DFT results

| Formula | Symmetry | System | Functional | Remark | Result | expt. |
|---|---|---|---|---|---|---|
| CoSc2Ge2 | #12 | - | DFT (r2SCAN) | - | imaginary part of the interband dielectric function averaged over 800–2500 nm 29.7; average 700–1350 nm optical absorption per particle volume for a small spherical nanoparticle in water 5.7 μm² per μm³; average 400–700 nm optical absorption per particle volume for a small spherical nanoparticle in water 14.5 μm² per μm³ | - |
| Sn7Co3 | #229 | - | hybrid DFT (HSE06) | - | calculated E_gap 0.0 eV | - |
| OsNiBa2O6 | #164 | - | DFT (r2SCAN) | - | formation energy -2.1 eV/atom | - |
| columbite Nb2FeO6 | - | - | r2SCAN+U | - | formation energy -2.7 eV/atom | - |
| chalcopyrite GaAgSe2 | #122 | - | hybrid DFT (HSE06) | - | calculated smallest valence-to-conduction band separation at the same k-point 1.39 eV; calculated band-gap energy (incl. SOC) 1.33 eV; crystal density 5.54 g/cm³; energy relative to the most stable decomposition products -64 meV/atom | band gap 1.83 eV, band gap 1.83 eV, density 5.7 g/cm³ (chalcopyrite, 298 K) |
| delafossite CuNdO2 | - | temperature: 300 | hybrid DFT (HSE06) | - | largest eigenvalue of the κl tensor at 300 K (HSE06 + BTE) 21.28 W m⁻¹ K⁻¹; isotopically pure mean κL at 300 K (HSE06, BTE) 18.88 W m⁻¹ K⁻¹; fraction of the scattering of heat-carrying phonons arising from four-phonon (4ph) processes in an HSE06 Boltzmann transport calculation at 300 K 11.9 %; MFP below which phonons contribute 50% of κ_lat at 300 K (HSE06, BTE) 169.4 nm; HSE06 lattice thermal conductivity in the a direction at 300 K from the phonon BTE 16.97 W m⁻¹ K⁻¹; HSE06 phonon thermal conductivity in the b direction at 300 K from Boltzmann transport theory 16.97 W m⁻¹ K⁻¹ | - |
| BiAl2S4 | P4/nnc | - | DFT (r2SCAN) | - | formation energy -1.0 eV/atom | - |
| Sc5Sb4S | #87 | - | r2SCAN, intrinsic part, bands filled at 300 K | - | spin Hall conductivity σSH from the r2SCAN meta-GGA -43 ħ/e S/cm; r²SCAN intrinsic SHC for a spin current polarized along its flow direction 7 ħ/e S/cm | - |
| ZnCa4Se5(11-20) surface | #160 | - | r2SCAN+rVV10 | - | surface formation energy 0.5 J m⁻² | - |
| YbBr2(100) surface | #60 | - | DFT (r2SCAN) | - | surface formation energy 0.3 J m⁻² | - |
| Pt6ZrTb | #123 | - | DFT (r2SCAN) | 4f moments left out | magnetic moment 0.0 μB/atom | - |
| Mg4RbP3 | #123 | - | r2SCAN+rVV10 | - | formation energy -0.8 eV/atom | - |
| spinel Ti2LiO4(111) surface | - | - | DFT (r2SCAN) | - | surface formation energy 1.2 J m⁻² | - |
| ordered Cd0.75Zn0.25Te | #121 | - | r2SCAN+rVV10 | - | shear modulus 16 GPa; tensile modulus 42 GPa | - |
| VMg4O5 | #87 | - | Boltzmann equation in r2SCAN+U | without scattering by spins | lowest directional κL at 300 K (r2SCAN+U, phonon BTE) 33.17 W m⁻¹ K⁻¹; average lattice thermal conductivity at 300 K from the Boltzmann transport equation with r2SCAN+U 33.60 W m⁻¹ K⁻¹; κl,avg at T = 300 K and grain size d = 50 nm from r²SCAN+U 14.8 W m⁻¹ K⁻¹ | - |
| Al2Fe3Ge | #164 | double counting: fixed, bands: r2scan, kelvin: 600 | r2SCAN+DMFT at 600 K with a fixed double counting | - | resistivity change with the assumed scattering rate scaled by 0.1 71 % | - |
| Ga4Ca3 | #71 | - | DFT (r2SCAN) | - | phonon-limited electrical resistivity at 300 K in the lowest-resistivity direction 30.00 μΩ·cm | - |
| 2H-AlAuO2 | #194 | - | Boltzmann equation in r2SCAN | - | ratio of coherence conductivity κc to total lattice thermal conductivity κL at 300 K (BTE with the r2SCAN functional) 0.57 %; ratio of maximum to minimum directional lattice thermal conductivity at 300 K from the Boltzmann transport equation with the r2SCAN functional 1.11; 300 K lattice thermal conductivity (LTC) in the lowest-κ direction from r2SCAN Boltzmann transport calculations 35.78 W m⁻¹ K⁻¹; mean phonon Γ/ω at 300 K (r2SCAN BTE) 0.79 %; average κL (r2SCAN, 300 K) 38.5 W m⁻¹ K⁻¹ | - |
| Sr3Nb5O15 | C2/m | start: r²SCAN | G0W0 from r2SCAN | - | quasiparticle renormalization factor Z at EF from G₀W₀ on top of r²SCAN 0.615; reduction in band dispersion at EF by G₀W₀ corrections to r²SCAN -2 %; width of the occupied bands in r²SCAN-based single-shot GW 0.38 eV | - |
| ilmenite-type CuVO3 | R-3 | - | HSE06, without spin-orbit coupling | - | calculated bandgap of the photodiode absorber 1.43 eV | - |
| CuNiMnO4 | Imma | - | Boltzmann equation in the hybrid HSE06 | - | coherence fraction κC/κL at 300 K (HSE06, BTE) 10.05 %; HSE06 mean relative line width of the phonon modes at 300 K from the Peierls-Boltzmann equation 3.71 % | - |
| RbY(SeO4)2 | P-3m1 | - | r2SCAN+rVV10 | - | V/N 18 Å^3/atom | - |
| CaSeO4 | #60 | - | Boltzmann equation in r2SCAN | - | ratio of coherence conductivity κc to total lattice thermal conductivity κL at 300 K (BTE with the r2SCAN functional) 9.00 %; ratio of maximum to minimum directional lattice thermal conductivity at 300 K from the Boltzmann transport equation with the r2SCAN functional 2.62; 300 K lattice thermal conductivity (LTC) in the lowest-κ direction from r2SCAN Boltzmann transport calculations 2.42 W m⁻¹ K⁻¹; mean phonon Γ/ω at 300 K (r2SCAN BTE) 1.90 %; average κL (r2SCAN, 300 K) 4.57 W m⁻¹ K⁻¹ | - |
| IrCa3O6(21-34) surface | #148 | - | DFT (r2SCAN) | - | surface formation energy 1.1 J m⁻² | - |
| La4MnOS6 | P63mc | (20-21) surface | DFT (r2SCAN) | - | surface formation energy 0.7 J m⁻² | - |
| ZnCu2SiTe3S | #8 | temperature: 300 | DFT (r2SCAN) | - | lattice contribution to the c-axis thermal conductivity at 300 K from Boltzmann transport theory at the r2SCAN level 5.86 W m⁻¹ K⁻¹ | - |
| RhBa3 | #162 | - | anisotropic Eliashberg theory in r2SCAN | - | anisotropic Migdal–Eliashberg critical temperature Tc (r²SCAN, SOC-corrected where applicable) 0.0 K | - |
| ZnMgCaAs2 | #156 | temperature: 300 | Boltzmann equation in r2SCAN+rVV10 | - | orientation-averaged phonon thermal conductivity at 300 K from r²SCAN Boltzmann transport calculations 4.81 W m⁻¹ K⁻¹; 300 K lattice thermal conductivity (LTC) in the lowest-κ direction from r2SCAN Boltzmann transport calculations 3.74 W m⁻¹ K⁻¹; ratio of maximum to minimum directional lattice thermal conductivity at 300 K from the Boltzmann transport equation with the r2SCAN functional 1.43; mean phonon Γ/ω at 300 K (r2SCAN BTE) 1.17 %; ratio of coherence conductivity κc to total lattice thermal conductivity κL at 300 K (BTE with the r2SCAN functional) 2.10 % | - |
| RuCaGe | #129 | - | DFT (r2SCAN) | - | photon-energy span of the hyperbolic band 0.06 eV; CIELAB chroma C*ab 6; perceptual lightness L* 72; CIELAB a* 2; b* 6; smallest eigenvalue of the plasma frequency tensor 1.08 eV | - |
| SnCa2O4 | #55 | - | DFT (r2SCAN) | - | V/N 13 Å^3/atom | volume 13.02 Å³/atom (diffraction) |
| Sr2Ag3In | Cm | - | revTPSS | - | formation energy -0.3 eV/atom | - |
| Ga2MoTi3 | #65 | - | DFT (r2SCAN) | - | formation energy -0.5 eV/atom | - |